First-principles data

compound; space group; system; functional; remark; result; experiment
Al₄InP₄Sb; R3m; +3% biaxial (0001) strain at constant perpendicular cell length; HSE06; -; mean electron effective mass 0.37 m_e; -
MgSnPBi; I212121; -; r2SCANh; -; computed band gap 0.67 eV; -
AlSn₅Co₆; Cmmm; same cell size and shape as Co₆Ga₅Al; HSE06; -; computed band gap 0.00 eV; -
Al₄PtNiCo₂; Pmm2; -; HISS; -; computed band gap 0.00 eV; -
PdNiCa₂O₆; R-3; 100% unlike-species pairs, R-3 ordering; PET-MAD-S 1.6 (machine-learned potential); -; bulk modulus 145 GPa; -
PdNiSi; P4/nmm; -; MS-PBEl; -; formation energy -0.66 eV/atom; -
TiN (titanium(III) nitride); Pm-3m; -; MACE-MPA-0 (machine-learned potential); -; volume 11.7 Å³/atom; TiN (Fm-3m): volume = 9.49 Å³/atom (diffraction)
Bi₂YLa; P4/mmm; -; r²SCAN; -; "density of states within about 0.2 eV of the Fermi level 0.093 states/eV per atom; shear modulus (Hill average) 32.30 GPa; Young's modulus (Hill average) 80.76 GPa; elastic constant C11 95.00 GPa; elastic constant C12 50.34 GPa; elastic constant C13 16.13 GPa"; -
K₂H₄CoS₂O₁₀; P-1; -; PBEsol; -; net magnetic moment 0.16 μB/atom; -
C6N6S3; P21; -; rVV10; -; mean electron effective mass 1.26 m_e; -
nickeline (nickel monoarsenide); P6₃/mmc; -; CHGNet 0.3.0 (machine-learned potential); -; volume 14.4 Å³/atom; volume = 14.07 Å³/atom (diffraction)
Cd₃Hg₂Se₄Te; Imm2; biaxial ε_∥ = -1%, (100) plane; r²SCAN; -; "longest distance from Cd to its first shell of neighbours 2.802 Å; strain normal to the (100) plane 1.024 %"; -
CdSb₄Te₇; P-3m1; -; r2SCAN+rVV10; -; "density 6.441 g/cm³; mean distance to the nearest neighbour 3.020 Å; lattice constant a 4.312 Å; lattice constant c 23.90 Å; mean distance from the Cd site to its 6 nearest neighbours 3.013 Å"; -
FeRbCl₃; Pm-3m; -; PBEsol+SOC; -; net magnetic moment 0.00 μB/atom; -
SnSe2; Pbca; -; r²SCAN; doubtful; bulk modulus 40 GPa; -
Na2CaSiSe4; I-42m; -; r²SCAN; -; formation energy -1.27 eV/atom; -
Ca₄Zn₂As₂BiSb; Cm; -; PBEsol; -; formation energy -0.85 eV/atom; -
Zr2NiSi3; P63/mmc; -; HISS; -; volume 14.4 Å³/atom; -
MoZnF₆; R-3; -; PBEsol; -; formation energy -2.35 eV/atom; -
TiCu₂MgSe₄; I-4; -; r²SCAN; doubtful; hole mass (harmonic mean over directions) 1.141 m_e; -
Mg3Hg4Se7; R3m; R3m order with 29% unlike pairs; HSE06; -; computed band gap 0.62 eV; -
NiRh₃; P6₃/mmc; -; PBEsol; -; spin polarisation near the Fermi level -14.42 %; -
WVAs₂; Pmc2₁; -; HSE06; -; computed band gap 0.00 eV; -
FeHf₃; Cmcm; -; r²SCAN; -; computed band gap 0.00 eV; -